DFT results

compound; space group; case; functional; remark; result; measured
Na2CdSiSe4; I-42m; neutral Cu interstitial, 32-atom cell; DFT-r2SCAN; -; "calculated largest energy gap near the Fermi level 1.733 eV; calculated ε(lowest unoccupied) − ε(highest occupied) 0.000 eV"; -
CuInPd2; #139; (100)-oriented surface, 8.1 Å thick film; DFT-PBEsol; -; E_surf 1.55 J/m2; -
Ca2GeSiZn2; #187; neutral missing Zn atom (next to 3 Si), calculated in a cell of 24 atoms; HISS; -; mean density of states in a window of roughly ±0.4 eV centred on EF 0.172 states/eV per atom; -
Ag4NiSc5; #123; -; DFT (LDA); doubtful: it includes the strain energy of another functional's geometry; formation energy per atom -0.34 eV atom⁻¹; -
K2MoRbSe4; #121; -; DFT-r2SCAN; doubtful: the cell and its end members may not have kept one structure; mixing enthalpy with respect to I-43m K3MoSe4 and I-43m Rb3MoSe4 0.513 meV per atom; -
CuIn4Pt2; #166; (11-20)-oriented surface, 10.7 Å thick film; DFT (LDA); doubtful: it includes the strain energy of another functional's geometry; E_surf 1.18 J/m2; -
AlAs2Ga3P2; #42; neutral missing As atom, 32-atom host supercell, chemical potentials taken from the elemental phases; optB88-vdW; doubtful: it includes the strain energy of another functional's geometry; formation enthalpy 3.02 eV; -
Cs2Pb2STe2; #12; (010)-oriented surface, 5.2 Å thick film; DFT-HSE06; -; calculated band gap Eg 2.22 eV; -
CdO (cadmium monoxide); -; (101)-oriented film, around 10 angstroms thick, outermost cadmium swapped out for zinc; DFT-HSE06; -; electron affinity χ 4.45 eV; -
CuLi5O4; #12; Ag-on-Cu substitution, 1 of 7 replaced; r2SCAN+D4; -; substitutional energy 1.26 eV; -
ClCuH3O3Zn; #11; neutral missing H atom (site 1 of 2), 36-atom host supercell, chemical potentials taken from the elemental phases; DFT-PBEsol; -; formation enthalpy 1.70 eV; -
Hf2S5Se3Sn2; #6; Te-on-S substitution (site 3 of 5), 20% Te doping; BEEF-vdW; -; calculated ε(lowest unoccupied) − ε(highest occupied) 0.000 eV; -
YTe2; P4/nmm; neutral Te vacancy (5-fold site), 24-atom cell, Y-rich; SOGGA; doubtful: it includes the strain energy of another functional's geometry; formation enthalpy 1.53 eV; -
Sc3Mo4; I4/mmm; (001) surface, 12.6 Å film; DFT-HSE06; -; mean density of states in a window of roughly ±0.2 eV centred on EF 0.672 states/eV per atom; -
BiLiSr; #129; -; DFT-r2SCAN; -; "lattice parameter a 4.835 angstrom; c-axis lattice parameter 7.550 angstrom"; -
Al2BiPd9; #123; Cu-on-Pd substitution (site 1 of 4), 1 of 36 replaced; DFT-HSE06; -; substitutional energy 0.48 eV; -
Hf3La2O9; #197; In-on-Hf substitution, 1 of 6 replaced; DFT-r2SCAN; -; "lattice parameter a 9.458 angstrom; ⟨dNN⟩ (dopant site, 6-fold coordination) 2.139 angstrom; atomic volume change ΔΩ/Ω0 1.526 %"; -
CsCl-type AuSc; -; -; DFT (LDA); -; calculated band gap Eg 0.00 eV; band gap = 0 eV (CsCl type, a metal, no gap)
La2N3OTa; #71; neutral missing N atom (next to 2 Ta), calculated in a cell of 35 atoms; AM05; -; "calculated largest energy gap near the Fermi level 0.709 eV; calculated ε(lowest unoccupied) − ε(highest occupied) 0.000 eV"; -
CSiTi3; #62; (001)-oriented surface, 11.8 Å thick film; HISS; -; work function φ 4.09 eV; -
AsS2; P21; Ga substituting for As (site 3 of 4), 1 in 8; DD-PBE0; -; "calculated largest energy gap near the Fermi level 2.221 eV; calculated ε(lowest unoccupied) − ε(highest occupied) 2.221 eV"; -
Be2CdSe5Zn2; #160; neutral missing Se atom (next to 4 Zn), calculated in a cell of 40 atoms; HLE16; -; "calculated largest energy gap near the Fermi level 1.683 eV; calculated ε(lowest unoccupied) − ε(highest occupied) 1.683 eV"; -
HMgN; #40; (110)-oriented surface, 8.8 Å thick film; rev-vdW-DF2; -; electron affinity χ 2.67 eV; -
HgPb3Se6Sn2; #2; Sb-on-Pb substitution (site 2 of 2), 1 of 9 replaced; rev-vdW-DF2; -; mean density of states in a window of roughly ±0.4 eV centred on EF 0.182 states/eV per atom; -
S3SeTaW; #6; Te-on-S substitution (site 6 of 6), 1 of 12 replaced; HSEsol; doubtful: the cells may differ in a second way, such as a distortion that only some of them made, so their differences needn't come from the stated change; mean density of states in a window of roughly ±0.4 eV centred on EF 0.249 states/eV per atom; -
CuTa2O6 (copper(II) tantalate); #71; -; DFT-r2SCAN; -; largest on-site spin moment 0.677 Bohr magnetons; -
GeHfO8Si2; #35; N-on-O substitution (next to 1 Ge, 1 Hf and 1 Si), 1 of 16 replaced; TM; doubtful: it includes the strain energy of another functional's geometry; substitutional energy 4.67 eV; -
Ca5O6Sr; #12; Na-on-Ca substitution (site 1 of 3), 1 of 15 replaced; MACE-MPA-0 (machine-learned potential); -; substitutional energy 3.43 eV; -
CMo3NTa; #44; -; r2SCAN-L; -; calculated band gap Eg 0.00 eV; -
BaCoO3 (barium cobaltate); #63; -; DFT-r2SCAN; -; largest on-site spin moment 1.997 Bohr magnetons; BaCoO3 (hexagonal, chains of face-sharing CoO6 octahedra, P63/mmc): ordered moment = 0.53 μB (for Co, neutron powder diffraction)
rock-salt hafnium(IV) carbide; #225; Au-on-Hf substitution, 1 of 16 replaced; DFT-PBEsol; -; substitutional energy 7.10 eV; -
Mg3Zr4; -; (101)-oriented film, ≈9-Å-thick layer, film plane {771} in the underlying cubic frame, outermost Mg exchanged for In; DFT-PBEsol; -; calculated band gap Eg 0.00 eV; -